{"formula": "Cd3PSb", "sg": "Cmme, orthorhombic", "xc": "PET-OMat-S (machine-learned potential)", "remark": "without LO-TO splitting", "top zone-centre optical mode [cm^-1]": 244}
{"formula": "HfTiV2O8", "sg": "C222, orthorhombic", "xc": "r²SCAN", "theoretical band gap Eg [eV]": 0.00}
{"formula": "GeSi3C4", "sg": "R3m, rhombohedral", "case": "at 10 gigapascals", "xc": "GFN1-xTB (tight binding)", "mean atomic volume [Å^3/atom]": 10.9}
{"formula": "NaBiTi2O6", "sg": "P4/mmm", "xc": "PBE", "remark": "doubtful", "hole effective mass (harmonic mean over directions) [m₀]": 1.482}
{"formula": "KMgSb", "sg": "P4/nmm, tetragonal", "xc": "PET-OMat-S (machine-learned potential)", "single-crystal elastic constant C44 [GPa]": 11.03, "polycrystalline Poisson's ratio ν (Hill average)": 0.237, "polycrystalline P-wave velocity [km s⁻¹]": 3.592, "polycrystalline transverse sound velocity [km s⁻¹]": 2.109, "elastic Debye temperature θD [K]": 217.8}
{"formula": "PbCdSe2", "sg": "R3m, rhombohedral", "xc": "PBEsol", "theoretical band gap Eg [eV]": 1.01}
{"formula": "pyrochlore Y2Mn2O7", "case": "uniaxial ε_[001] = -2.25%, ε⊥ = 0", "xc": "PET-OMat-S+D3(BJ) (machine-learned potential)", "strain energy per atom [meV/atom]": 5.903, "stress along the uniaxial loading direction (positive for tension) [GPa]": -7.583}
{"formula": "CdSe", "sg": "P63/mmc", "xc": "LDA", "Voigt–Reuss–Hill shear modulus [GPa]": 13.81, "polycrystalline Young's modulus (Hill) [GPa]": 38.86, "total energy with respect to the P3221 structure [meV/atom]": 71.27, "lab value": "CdSe (P63mc): shear modulus 15.3 GPa, Young's modulus 50 GPa"}
{"formula": "SrZn2", "sg": "Fd-3m", "xc": "PET-OMAD-S (machine-learned potential)", "mean atomic volume [Å^3/atom]": 21.5, "lab value": "SrZn2 (Imma): volume 24.28 Å³/atom (diffraction)"}
{"formula": "MgHgH3F", "sg": "Amm2, orthorhombic", "case": "at 4 gigapascals", "xc": "HSEsol", "theoretical minimum direct band gap [eV]": 1.678}
{"formula": "SnGe2O6", "sg": "C222, orthorhombic", "xc": "HSE06@PBE", "theoretical band gap Eg [eV]": 4.37}
{"formula": "HfTiN2", "sg": "C2/m, monoclinic", "xc": "r²SCAN", "ρ [g/cm3]": 9.920, "mean nearest-neighbor separation [Å]": 2.152, "cell length a [Å]": 10.29, "cell parameter along the b axis [Å]": 3.106, "cell length c [Å]": 5.413, "conventional unit-cell parameter β [deg]": 99.99}
{"formula": "Cd4Se3Te", "sg": "P3m1, trigonal", "case": "biaxial ε∥ = +2.4%, (0001) plane", "xc": "PET-OMAD-S (machine-learned potential)", "mean atomic volume [Å^3/atom]": 30.4}
{"formula": "BaFe2PSb", "sg": "I4mm", "xc": "MS2", "density of electronic states g(E) within roughly 0.2 eV on either side of the Fermi level [states/eV per atom]": 0.574}
{"formula": "SrCoSi2", "sg": "I4/mmm, tetragonal", "case": "at 4 gigapascals", "xc": "LDA", "density of electronic states g(E) within roughly 0.2 eV on either side of the Fermi level [states/eV per atom]": 0.447}
{"formula": "ZnAl7", "sg": "P4/mmm", "xc": "PET-OMAD-S (machine-learned potential)", "E_f [eV per atom]": 0.01}
{"formula": "MnHfO3", "sg": "Pnma, orthorhombic", "xc": "PBE+U", "cell length a [Å]": 5.598, "cell parameter along the b axis [Å]": 7.903, "cell length c [Å]": 5.413}
{"formula": "calcite-type VBO3", "sg": "R-3c", "xc": "MACE-MPA-0 (machine-learned potential)", "mean atomic volume [Å^3/atom]": 9.4, "lab value": "volume 8.64 Å³/atom (diffraction)"}
{"formula": "BN", "sg": "Fmm2", "xc": "LDA", "lowest zone-center optical phonon frequency (negative if imaginary) [cm^-1]": 729.3}
{"formula": "BaRuBi2", "sg": "I4/mmm, tetragonal", "xc": "SevenNet-l3i5 (machine-learned potential)", "Voigt–Reuss–Hill shear modulus [GPa]": 15.32, "polycrystalline Young's modulus (Hill) [GPa]": 41.24, "single-crystal elastic constant C11 [GPa]": 83.61, "single-crystal elastic constant C12 [GPa]": 45.45, "single-crystal elastic constant C13 [GPa]": 31.12, "single-crystal elastic constant C33 [GPa]": 46.66}
{"formula": "AgIn", "sg": "P3m1, trigonal", "case": "biaxial ε∥ = +1.6%, (0001) plane", "xc": "r²SCAN", "strain along the (0001) plane normal [%]": -1.459}
{"formula": "TaNbMoP3", "sg": "Amm2", "case": "+2% uniaxial strain along [100]", "xc": "r2SCAN+rVV10", "density of electronic states g(E) within roughly 0.4 eV on either side of the Fermi level [states/eV per atom]": 0.353}
{"formula": "Mo3NbS4Se4", "sg": "P3m1, trigonal", "xc": "LDA (VWN)", "remark": "doubtful", "density of electronic states g(E) within roughly 0.4 eV on either side of the Fermi level [states/eV per atom]": 0.211}
{"formula": "In2Al2AsSb3", "sg": "Pmm2, orthorhombic", "case": "biaxial ε∥ = +0.8%, (100) plane", "xc": "PET-OMAD-S (machine-learned potential)", "lowest zone-center optical phonon frequency (negative if imaginary) [cm^-1]": 41.02}